InGaTe5 (I-4)
functional: PET-OMat-S (machine-learned potential)
cell volume per atom: 35.7 Å³ per atom

AlGa3O6 (R3)
functional: GGA-PBE
cell volume per atom: 10.4 Å³ per atom

tetragonal lithium metaborate
functional: GGA-PBE
cell volume per atom: 7.3 Å³ per atom
expt.: LiBO2 (P21/c): volume 9.26 Å³/atom (diffraction)

Sn (Fm-3m)
functional: GGA-PBEsol
cell volume per atom: 26.3 Å³ per atom
expt.: Sn (I41/amd): volume 27.05 Å³/atom (diffraction)